DFT results

Crystal; Space group; Case; Functional; Volume [Å³ per atom]; experiment
Pb2Cu3PdO7; P2/m; -; DFT (r2SCAN); 12.8; -
Ti3NbN4; R-3m; -; DFT (r2SCAN); 9.8; -
Zn3Al; R-3m; -; DFT (r2SCAN); 14.7; -
Li2InAl; R-3m; -; DFT (r2SCAN); 17.7; -
LuSc5Au6Sb8; I-4; -; DFT (r2SCAN); 22.6; -
PdPo7O16; P-1; -; DFT (r2SCAN); 14.6; -
InSb2Te4; R-3m; -; optB86b-vdW; 31.7; -
HfTaC2; I41/amd; -; DFT (r2SCAN); 11.7; -
CuAuAs2Te2; Cc; -; r²SCAN+rVV10; 23.9; -
MgSnAsP; I212121; -; DFT (r2SCAN); 26.3; -
Ba2PtIn2As3; P-6m2; -; r²SCAN+rVV10; 28.3; -
Sc3AsSe2; C2/c; -; DFT (r2SCAN); 20.4; -
Ba2SrAg3Cu3Si3Te12; P1; -; DFT (r2SCAN); 31.5; -
TmScO3; R-3; -; DFT (r2SCAN); 12.6; -
BaAg8; Imm2; -; DFT (r2SCAN); 22.6; -
Ti3Be7Si2; C2/m; -; DFT (r2SCAN); 10.7; -
AgCuGeSe3; Cc; -; DFT (r2SCAN); 23.5; -
CuTiON; R3m; -; DFT (r2SCAN); 11.4; -
PtSe; P42/m; -; hybrid DFT (HSE06); 19.7; -
CsGeBi; P21/c; treated as non-magnetic; DFT (r2SCAN); 45.0; -
Li2Nb5Pd; P4mm; -; DFT (r2SCAN); 17.2; -
HfB2O5; Fdd2; -; DFT (r2SCAN); 8.5; -
LuBi3O6; Ia-3; -; DFT (r2SCAN); 16.2; -
indium nitride; R3m; -; DFT (r2SCAN); 15.6; InN (P63mc): volume 15.39 Å³/atom (diffraction)